First-principles data

DFT-r2SCAN gives AlZnCuAs2 (Pmmm, no. 47) a volume of 19.5 Å³/atom.
vdW-DF-C09 predicts that Hf3PtS3Se5 (P3m1) has a volume of 22.7 Å³/atom.
DFT-r2SCAN gives Zr2LaNaO6 (Fm-3m, no. 225) a volume of 14.0 Å³/atom.
DFT (LDA) gives NbZrN2 (P-6m2, no. 187) a volume of 10.9 Å³/atom.
optB88-vdW predicts that Sn2Ag3Ni3 (Pmm2, no. 25) has a volume of 16.3 Å³/atom.
DFT-r2SCAN predicts that AlCuNb2 (Pmmm, no. 47) ((001)-plane biaxial strain: +0.5%) has a volume of 15.8 Å³/atom.
MACE-MPA-0+D3(BJ) (machine-learned potential) gives Sb2Se2Te (R-3m, no. 166) a volume of 27.9 Å³/atom. When Sb2Se2Te (R3m) is measured, the volume is 28.79 Å³/atom (diffraction).
SevenNet-0 (machine-learned potential) gives Mo2WN3 (C2/m, no. 12) (under uniaxial strain of +2.4% in the [001] direction) a volume of 10.4 Å³/atom.
CHGNet 0.3.0 (machine-learned potential) predicts that CsCuCl3 (P63/mmc) has a volume of 27.9 Å³/atom. Experimentally, CsCuCl3 (P6122) has a volume of 26.94 Å³/atom (diffraction).
DFT-PBE gives ZnO (under uniaxial strain of -2% in the [0001] direction) a volume of 12.3 Å³/atom. Measurements on unstrained ZnO (P63mc) find a volume of 11.90 Å³/atom (293 K, diffraction).
DFT-PBEsol predicts that Li2H2SbCl (Pm, no. 6) (at p = 2.5 GPa) has a volume of 14.8 Å³/atom.
DFT-r2SCAN predicts that Al4P3As (Pmm2) has a volume of 21.0 Å³/atom.
GFN1-xTB (tight binding) gives Ge5Si (Imm2, no. 44) a volume of 23.9 Å³/atom.
DFT-PBE gives rock-salt HfN a volume of 11.7 Å³/atom. Experiment gives HfN (Fm-3m) a volume of 11.53 Å³/atom (diffraction).
SevenNet-0 (machine-learned potential) predicts that TaWN2 (P3m1) (+3% biaxial strain in the (0001) plane) has a volume of 13.1 Å³/atom.
DFT-PBE predicts that CoSi (Fm-3m, no. 225) has a volume of 12.7 Å³/atom.